Formula  Symmetry  experiment  Functional  Result
SrO4Cl2  Ccce  a = 5.98, b = 12.752, c = 5.979 Å (293 K, diffraction, on the paper's own axes); SrO4Cl2 (phase not stated): density 3.23 g/cm³ (298 K)  HSE06+D3  lattice constant a 5.956 Å; lattice constant b 13.08 Å; lattice constant c 5.923 Å; density 3.203 g/cm³; mean distance to the nearest neighbour 1.702 Å; mean spacing of the layers 6.540 Å
Sr2Zn4GaSn3 intermetallic  P-4m2  -  GGA-PBEsol  lattice constant a 4.478 Å; lattice constant c 11.28 Å